First-principles data

| formula | space group | system | method | remark | result | lab value |
|---|---|---|---|---|---|---|
| Cs5NaSe3 | P-62m | - | PET-MAD-S 1.6 (machine-learned potential) | without LO-TO splitting | top optical phonon 226 cm-1 | - |
| Li2TaNbO6 | R-3 | 4 GPa | DFT-PBEsol | doubtful | hole mass (harmonic mean over directions) 1.619 m_e | - |
| Al2Ir | P4/mmm | - | DFT-r2SCAN | doubtful | mean Fermi velocity 9.855 10⁵ m/s | - |
| Ta2MoHg | Fm-3m | - | DFT-PBE | without LO-TO splitting | top optical phonon 182 cm-1 | - |
| wurtzite zinc sulphide | - | uniaxially strained by +0.75% along [0001] | DFT-PBEsol | - | lowest optical phonon at the zone centre (negative if imaginary) 70.28 cm⁻¹ | - |
| ordered CdS0.75Se0.25 | R3m | - | DFT-PBE | - | mean electron mass 0.09 m_e | - |
| CuPt-ordered GaAlAs2 | R3m | - | PET-OMat-S (machine-learned potential) | - | elastic Debye temperature 348.1 K | - |
| rock-salt ZnTe | Fm-3m | - | SevenNet-l3i5 (machine-learned potential) | - | energy of formation -0.2 eV/atom | ZnTe (F-43m): formation enthalpy -119.2 kJ/mol (experimental value from handbooks) |
| NbSeI2 | - | free-standing 2D crystal, ε_biax = +1.2% in plane | DFT-PBE | - | computed smallest direct gap 0.712 eV | - |
| ordered Ge0.625Si0.375 | P3m1 | +2% (0001) biaxial strain | PET-OMat-S (machine-learned potential) | - | energy relative to the unstrained cell 9.189 meV/atom; mean in-plane stress, positive in tension 3.135 GPa | - |
| ordered Hf0.25Zr0.75C | Pm-3m | - | DFT-PBEsol | - | density of states within about 0.2 eV of the Fermi level 0.134 states/eV per atom; shear modulus (Hill average) 175.9 GPa; Young's modulus (Hill average) 424.6 GPa; elastic constant C11 509.7 GPa; elastic constant C12 107.3 GPa; elastic constant C44 160.8 GPa | - |
| RbKS3 | Cmc21 | +1.5% uniaxial strain along [001] | HSE06@PBE | - | computed smallest direct gap 2.438 eV | - |
| SnPtSe4 | - | free-standing 2D crystal | DFT-PBE | - | computed smallest direct gap 1.318 eV | - |
| WS2 | - | sheet, +3% biaxial strain in its plane | DFT (LDA) | - | energy relative to the unstrained cell 27.71 meV/atom; mean in-plane stress, positive in tension 5.136 N/m | - |
| LiAlCo4Se8 | F-43m | - | DFT-r2SCAN | - | computed band gap 0.7 eV | - |
| VO2 | Fm-3m | at 6 GPa | optB88-vdW | - | volume 9 Å³/atom | VO2 (P21/c) at ambient pressure: volume 9.79 Å³/atom (diffraction) |
| BaSrHf2O6 | P4/mmm | +1.5% (110) biaxial strain | DFT (LDA) | - | computed smallest direct gap 3.567 eV | - |
| K2SrH2Br2 | P4/mmm | - | PBE+D3(BJ) | - | volume 31 Å³/atom | - |
| W6Co6B | Fd-3m | - | DFT-PBE | - | net moment 0.0 μB/atom | - |
| GeSi2N4 | Cc | +1% (001) biaxial strain | GFN1-xTB (tight binding) | - | mean electron mass 0.67 m_e | - |
| CdHg6Se3Te4 | R3m | - | LAK | doubtful: it includes the strain energy of another functional's geometry | energy of formation -0.1 eV/atom | - |
| ordered Sn0.75Si0.25O2 | Immm | - | DFT-PBEsol | - | computed band gap 1.4 eV | - |
| calcite-type ScBO3 | R-3c | - | DFT-PBEsol | - | hole mass (harmonic mean over directions) 1.621 m_e | - |
| ScInO3 | Cm | - | DFT-PBEsol | - | energy of formation -2.6 eV/atom | - |